| Crystal | Symmetry | Case | Method | Remark | Result | measured |
|---|---|---|---|---|---|---|
| VTcF6 | P312 | - | r²SCAN+U | - | magnetic moment 0.00 μB per atom | - |
| LiAlVO3 | C2 | - | r2SCAN | - | volume 8.5 Å³ per atom | - |
| Na3W4O13 | I4/mmm | spin-paired calculation | r²SCAN+U | - | volume 12.1 Å³ per atom | - |
| MgFe3C | R-3m | - | r2SCAN | - | volume 11.9 Å³ per atom | - |
| LiFeSiO4 | Pc | - | PBE | - | volume 12.6 Å³ per atom | - |
| Cs2ReCl4F2 | C2/m | - | HSE06 | - | calculated least direct gap 3.00 eV | - |
| W3BC4 | R3m | - | PBE | - | volume 9.8 Å³ per atom | - |
| HoHg2 | P6/mmm | - | PBE | - | formation energy -0.40 eV per atom | - |
| AsTeCl | P-3m1 | - | r²SCAN+D4 | - | magnetic moment 0.00 μB per atom | - |
| Cs2RbAsF6 | Fm-3m | - | HSE06 | - | volume 21.5 Å³ per atom | - |
| ordered K0.5Na0.5CuO2 | P21/m | - | r²SCAN+rVV10 | - | shear modulus 21 GPa; Young's modulus 56 GPa | - |
| Ac2CdO4 | Fd-3m | no spin | r2SCAN | - | volume 19.8 Å³ per atom | - |
| MgScV2O6 | P1 | - | r²SCAN+U | - | formation energy -2.95 eV per atom | - |
| Ti2ReNi | Fm-3m | - | r2SCAN | - | density 9.94 g/cm³; cohesive energy 5.84 eV/atom; states at Fermi level 0.67 per eV per atom | - |
| MgBe2F6 | I-42m | - | r2SCAN | - | magnetic moment 0.00 μB per atom | - |
| SiCCl2F6 | P-42m | - | r²SCAN+rVV10 | - | volume 17.7 Å³ per atom | - |
| ScZrZn2 | Fm-3m | - | PBE | - | shear modulus 42 GPa; Young's modulus 110 GPa | - |
| FeWO4 | Pc | - | r²SCAN+U | the magnetic order is undecided | magnetic moment 0.67 μB per atom | - |
| Mg2FeIr5B2 | P4/mbm | - | r2SCAN | - | volume 12.8 Å³ per atom | - |
| YScSeS | P63mc | - | PBE | - | volume 20.8 Å³ per atom | - |
| CrB-type CaSi | Cmcm | - | r2SCAN | - | calculated band gap 0.00 eV | - |
| CeTi2O6 | C2/c | - | r2SCAN | - | formation energy -3.42 eV per atom | CeTi2O6 (C2/m): formation enthalpy -2949 kJ/mol, or -3.396 eV/atom (298 K, oxide melt drop solution calorimetry) |
| SrLu2TiO6 | P21 | - | r2SCAN | - | density 7.70 g/cm³; energy above competing phases 82 meV/atom; cohesive energy 6.79 eV/atom | - |
| Cs2RbI3 | P63/mcm | - | HSEsol | - | formation energy -1.65 eV per atom | - |
| Na3Mo2Br9 | Cm | - | r²SCAN+rVV10 | - | calculated least direct gap 2.39 eV | - |
| Sr2CoN2 | I4/mmm | - | r2SCAN | - | density 4.70 g/cm³; cohesive energy 4.26 eV/atom | - |
| (C2N4Cl2)(Cl2) | P-1 | anion: Cl | r²SCAN+D4 | - | energy of hydrolysis to HCl -1.12 eV per H₂O | - |
| KNa2BP2 | I4/mmm | - | HSE06 | - | calculated band gap 2.50 eV | - |
| RbNaTe3 | Cmc21 | - | r²SCAN+rVV10 | - | magnetic moment 0.00 μB per atom | - |
| HfC | P-3m1 | - | r2SCAN | - | density 12.50 g/cm³; energy above competing phases 111 meV/atom; cohesive energy 7.96 eV/atom; states at Fermi level 0.13 per eV per atom | HfC (B1, Fm-3m): cohesive energy 1510 kJ/mol; HfC (Fm-3m): density 12.6 g/cm³ (theoretical density) |
| NaLaOs4P4 | P4/mmm | - | r²SCAN+rVV10 | - | magnetic moment 0.00 μB per atom | - |
| K2PtBr4 | P4/mmm | - | r²SCAN+rVV10 | - | magnetic moment 0.00 μB per atom | - |